When MnP-type iridium monosilicide in Pnma, No. 62 is calculated with PET-OMat-S (machine-learned potential), the volume is 15 Å³ per atom. Experimentally, it has a volume of 13.99 Å³/atom (diffraction).
We ran HSE06 hybrid DFT on alpha-silver gallate and found that its volume is 12 Å³ per atom. Experiment gives AgGaO2 (Pna21) a volume of 13.59 Å³/atom (293 K, diffraction).
When monoclinic Cu2MoTaTi2 in P2_1/m, No. 11 (2/2 superlattice) is calculated with r2SCAN meta-GGA, the volume is 15 Å³ per atom.
We ran PET-OMat-S (machine-learned potential) on tetragonal PtCoMoFe in P4/nmm, No. 129 (1/1 superlattice) and found that its volume is 13 Å³ per atom.
When rhombohedral Zn2PtPdO4 in R-3m, No. 166 (1/1 superlattice) is calculated with r2SCAN meta-GGA, the volume is 11 Å³ per atom.
We ran DFT (PBEsol) on monoclinic Sn2In2AuSb in P2/m, No. 10 (1/1 superlattice) and found that its volume is 27 Å³ per atom.
When monoclinic Ag3Cu3Ti2 in P2_1/m, No. 11 (2/2 superlattice) is calculated with r2SCAN meta-GGA, the volume is 15 Å³ per atom.
When tetragonal InMg2SrO in P4/mmm, No. 123 is calculated with r2SCAN meta-GGA, the volume is 21 Å³ per atom.